formula	space group	system	method	remark	valence band maximum below the vacuum level [eV]	experiment
anhydrite (CaSO$_4$)	-	(0 0 1) face, 3.5 Å slab	DFT-HSE06	-	8.03	-
HfO2	P42/nmc	(100) surface, 5.4 Å film	HSE06@PBE	-	5.80	-
CdZnO$_2$ (cadmium zinc oxide)	P3m1	(11$\bar{2}$0) face, 8.4 Å slab	DFT-r2SCAN	-	5.79	-
KNa$_2$AuO$_2$ (potassium sodium gold oxide)	Pnnm	(0 0 1) face, 4.0 Å slab	DFT-PBE	-	2.22	-
InTaS2Se2	P21/c	(001) surface, 12.7 Å film	DFT-r2SCAN	-	6.05	-
Sn$_4$S$_3$Se$_5$	Pm	2D sheet, 1 ML	PBE+D3(BJ)	doubtful	6.02	-
Bi$_4$Sb$_2$Te$_3$S$_6$	-	2D sheet	DFT-PBEsol	-	5.56	-
Pb$_4$SnSe$_5$ (lead tin selenide)	I4/mmm	(1 0 0) face, 4.3 Å slab	DFT-PBEsol	-	4.67	-
cubic CdS (1 1 0)	F$\bar{4}$3m	10.5 Å slab	HSE06@PBE	-	6.64	CdS (phase not stated): ionisation energy 6.7 eV (single crystal, (110) face, 1x1 surface)
NaBiSSe	R3m	(11-20) surface, 4.1 Å film	DFT-PBE	-	4.81	-
orthorhombic CrVO$_4$ (1 1 0)	Cmcm	4.6 Å slab	DFT-PBE	-	6.65	-
GaAl$_4$P$_4$As (11$\bar{2}$0)	R3m	7.8 Å slab	DFT-PBEsol	doubtful: the cell isn't fully relaxed	5.62	-
SnSi$_2$Ge$_3$ (11$\bar{2}$0)	P3m1	6.2 Å thick hydrogen-passivated film	DFT-PBE	-	4.73	-
diamond-cubic Ge	Fd-3m	(111) surface, 13.1 Å film, hydrogen-capped	DFT-PBEsol	-	4.40	-
A-La$_2$O$_3$ (0001)	-	6.2 Å slab	DFT-HSE06	-	6.48	-
SiGe	P3m1	(11-20) surface, 4.0 Å film, hydrogen-capped	r²SCAN+SOC	-	5.21	-
Ta$_2$O$_5$ (tantalum oxide)	Cmmm	(0 1 0) face, 13.1 Å slab	DFT-PBE	-	5.61	-
InAlO3	R3c	(11-20) surface, 7.7 Å film	HSE06@PBE	-	7.82	-
cubic BAs (1 1 0)	-	16.9 Å slab	LAK	-	5.33	-
Ga$_2$SeS	P3m1	2D sheet, 2L	DFT (LDA)	doubtful	6.21	-
Pt4Se7Te	-	sheet	DFT-PBEsol	doubtful	4.95	-
hexagonal LiO	P63/mmc	(11-20) surface, 7.9 Å film	HSE06@PBE	-	5.92	-
LiGaSe$_2$ (lithium gallium selenide)	-	(11$\bar{2}$0)-oriented film, around 8 Å in thickness, indices relative to the ordered structure's axes, outermost Se exchanged for Te	DFT-PBEsol	-	5.68	-
NaCl-type SnSe (0 0 1)	-	6.0 Å slab	DFT-r2SCAN	-	4.41	SnSe (orthorhombic (GeS-type, Pnma)): ionisation energy 4.92 eV ((100) face, XPS secondary cut-off)
InGaPAs (11$\bar{2}$0)	R3m	6.1 Å slab	DFT-PBEsol	-	5.12	-
fluorite CdF$_2$ (1 1 1)	Fm$\bar{3}$m	15.6 Å slab	revTPSS	-	8.19	CdF2 (Fm-3m): ionisation energy 11.7 eV (photoemission threshold, Ar-sputtered and annealed surface, UPS)
cubic InN (1 1 0)	-	3.5 Å slab	DFT-PBEsol	-	5.49	-
ε-InSe	P-6m2	sheet, 3 layers	rSCAN	-	5.80	-
InSb (indium antimonide)	-	(10$\bar{1}$0)-oriented film, roughly 12 angstroms thick	rVV10	-	4.61	-
BaSr$_2$O$_3$ (barium strontium oxide)	P$\bar{3}$m1	(10$\bar{1}$0) face, 9.6 Å slab	HSE06@PBE	-	3.79	-
HfZrN$_2$Cl$_2$	-	2D sheet	DFT-PBE	-	6.61	-
HfZrSn$_2$S$_8$ (hafnium zirconium tin sulfide)	Pm	2D sheet, 1 ML	PBE+D3(BJ)	-	6.57	-